DFT results

| Formula | Space group | System | Functional | Remark | Result | lab value |
|---|---|---|---|---|---|---|
| tetragonal ErAgS2 | I41md | - | hybrid DFT (HSE06) | - | maximum local spin moment 2.955 μ_B | - |
| monoclinic RhAgP2O8 | C2/m | - | hybrid DFT (HSE06) | - | maximum local spin moment 0.636 μ_B | - |
| monoclinic H4CoO2F2 | C2/m | - | PBE0-1/3 | - | maximum local spin moment 2.786 μ_B | - |
| tetragonal PrSCl | P4/nmm | - | TASK | - | maximum local spin moment 1.875 μ_B | - |
| CaCoS2O8 | C2/m | spins parallel | DFT-LDA | - | maximum local spin moment 2.510 μ_B | - |
| ScNi2TaO6 | R3 | - | TASK | - | maximum local spin moment 1.645 μ_B | - |
| orthorhombic Sc2MnTeO8 | Cmmm | ferromagnetically ordered | DFT (PBEsol) | - | maximum local spin moment 2.726 μ_B; median of the energy distribution of optical transitions 5.599 eV | - |
| rhombohedral CaMn3SiGe3O12 | R-3 | cell parameters taken from CaCu3SiGe3O12 | PBE0 | - | maximum local spin moment 4.583 μ_B | - |
| TaFeTe2 | P3m1 | spins up-up-down | MVS | - | maximum local spin moment 2.202 μ_B | - |
| rhombohedral RbFeF6 | R-3 | cell parameters taken from KFeF6 | hybrid DFT (HSE06) | - | maximum local spin moment 2.746 μ_B | - |
| tetragonal NdScSb | I4/mmm | - | r²SCAN+SOC | - | maximum local spin moment 3.172 μ_B; maximum on-site orbital magnetic moment (absolute value) 0.592 μ_B | - |
| hexagonal TaCoPd6 | P-6m2 | - | DFT (r2SCAN) | - | maximum local spin moment 2.315 μ_B | - |
| tetragonal MoBO4 | I-4 | cell parameters taken from CrBO4 | DFT (r2SCAN) | - | maximum local spin moment 0.826 μ_B; median of the energy distribution of optical transitions 6.626 eV | - |
| rhombohedral BaCrF6 | R-3m | antiferromagnetic order between adjacent (0001) planes | SOGGA | - | maximum local spin moment 1.891 μ_B | - |
| CdMn3Se2Te2 | R3m | at 1.5 GPa | DFT (r2SCAN) | not the ground state | maximum local spin moment 4.442 μ_B | - |
| tetragonal CrPt2In | P4/mmm | +1.2% (001) biaxial strain | hybrid DFT (HSE06) | doubtful: the run may have ended in a false, metastable or unconverged electronic or spin state | maximum local spin moment 3.790 μ_B | - |
| rhombohedral ZnMn2TiO6 | R3 | (0001) in-plane biaxial strain of +1.5%, no out-of-plane cell relaxation | revPBE0 | - | maximum local spin moment 4.366 μ_B | - |
| trigonal Na2LiFeH6 | P-3m1 | collinear up-up-down state | MS-PBEl | - | maximum local spin moment 1.097 μ_B; energy relative to the FM-initialized state 8.233 meV per Fe atom | - |
| RbMnCl3 | P4/mbm | spins up-up-down | N12 | - | maximum local spin moment 4.387 μ_B; ΔE vs. the calculation with initially parallel spins -47.88 meV per Mn atom | RbMnCl3 (phase not stated): ordered moment 3.9 μB (for Mn, 4.2 K, from (100)+(003)+(101) magnetic lines, neutron diffraction) |
| rhombohedral CoCr2TiSe6 | R3 | - | hybrid DFT (HSE06) | doubtful: the run may have ended in a false, metastable or unconverged electronic or spin state | maximum local spin moment 3.128 μ_B | - |
| orthorhombic Cu2MnSnS4 | Fmm2 | - | AM05 | - | maximum local spin moment 4.108 μ_B | Cu2MnSnS4 (I-42m): ordered moment 4.28 μB (single crystal, for Mn, 2 K, single-crystal neutron diffraction) |
| hexagonal NpBr3 | P63/m | +2.4% (0001) biaxial strain | HSE03 | - | maximum local spin moment 3.968 μ_B; E(ε) − E(0) 2.766 meV per atom; average in-plane stress (tensile positive) 0.585 GPa | - |
| orthorhombic Li2FeGeSe4 | Pmn21 | - | DFT (PBEsol) | - | maximum local spin moment 3.194 μ_B | - |
| Ca2RhZnO6 | C2/m | at 2.5 GPa | DFT (r2SCAN) | - | maximum local spin moment 1.481 μ_B; median of the energy distribution of optical transitions 1.173 eV | - |
| rhombohedral NiGeO3 | R32 | - | AM05 | - | maximum local spin moment 1.534 μ_B | - |
| orthorhombic MnBAsO | Pmc21 | - | DFT-LDA | - | maximum local spin moment 3.488 μ_B | - |
| tetragonal CrPd6Zn | P4/mmm | collinear up-up-down state | DFT (PBEsol) | - | maximum local spin moment 2.523 μ_B; DOS within ~0.4 eV of EF 0.994 states/eV per atom; spin polarization ratio near the Fermi energy 10.56 % | - |
| rhombohedral MnPb3S2Te2 | R-3m | - | DFT (PBEsol) | - | maximum local spin moment 4.324 μ_B | - |
| trigonal Ba3SrCo2O9 | P-3m1 | cell parameters taken from Ba3SrIr2O9 | DFT (PBEsol) | - | maximum local spin moment 1.262 μ_B | - |
| Gd3Pd6In2Sn3 | Pmmn | - | PBE+U | - | maximum local spin moment 6.950 μ_B | - |
| Y3CoAlS7 | P63 | - | hybrid DFT (HSE06) | doubtful: the run may have ended in a false, metastable or unconverged electronic or spin state | maximum local spin moment 1.152 μ_B | - |
| double perovskite Sr2NiWO6 | I4/m | +2% [001] uniaxial strain | DFT (PBEsol) | - | maximum local spin moment 1.565 μ_B; E(ε) − E(0) 2.412 meV per atom; uniaxial normal stress (compression negative) 3.292 GPa | unstrained Sr2NiWO6 (tetragonal B-site ordered double perovskite, I4/m): ordered moment 1.9 μB (for Ni, 1.5 K, neutron powder diffraction) |